Simulation summary

We ran r²SCAN on monoclinic CrMnSi$_4$ in P2, monoclinic and found that its largest site-resolved magnetic moment is 1.41 μB, its spontaneous magnetization is 0.17 T and its FM stabilisation energy against the most favourable competing order is 3.7 meV per magnetic atom. When the (0001) surface of LiZnGa in P63/mmc is calculated with r²SCAN, the E$_{surf}$ is 0.62 J m⁻². We ran r²SCAN on the trigonal ScAlTeO$_6$ (11$\bar{2}$2) surface in P312, trigonal and found that its E$_{surf}$ is 1.52 J m⁻². When cubic ScHf$_3$Os$_4$ in Im$\bar{3}$m, cubic is calculated with r²SCAN, the bulk modulus K is 224 GPa. When orthorhombic CuGeO$_3$ is calculated with r2SCAN+U, the bulk modulus K is 52 GPa. Experimentally, it has a bulk modulus of 40 GPa (energy-dispersive synchrotron X-ray diffraction). We ran an independent-particle absorption spectrum (r2SCAN, shifted to HSE06's gap) on monoclinic Lu$_2$Sn$_4$O$_7$ in P2$_1$, monoclinic and found that its calculated absorption onset offset E$_{onset}$ − E$_g$ is 0.08 eV, its double refraction for 589 nm light is 0.089 and its n(589 nm) is 2.53. When triclinic NbMoTcS$_6$ in P1, triclinic is calculated with HSE06+D3, the E$_f$ is -1.04 eV atom⁻¹. When the trigonal CaNb$_2$O$_6$ (10$\bar{1}$2) surface in P$\bar{3}$, trigonal is calculated with r2SCAN+U, the E$_{surf}$ is 0.84 J m⁻². We ran r²SCAN on alpha-SnS and found that its E$_f$ is -0.49 eV atom⁻¹. When it is measured, the formation enthalpy is -101 kJ/mol (orthorhombic). When rhombohedral WSiP$_3$ in R3m, rhombohedral is calculated with rev-vdW-DF2, the volume is 17.9 Å³ per atom. When tetragonal Hg$_3$Au$_2$Te$_4$ in I$\bar{4}$2m, tetragonal is calculated with r2SCAN+rVV10, the volume is 33.7 Å³ per atom. We ran r²SCAN on the hexagonal Sc$_3$As$_2$Te (10$\bar{1}$1) surface in P6$_3$/mmc, hexagonal and found that its E$_{surf}$ is 1.01 J m⁻².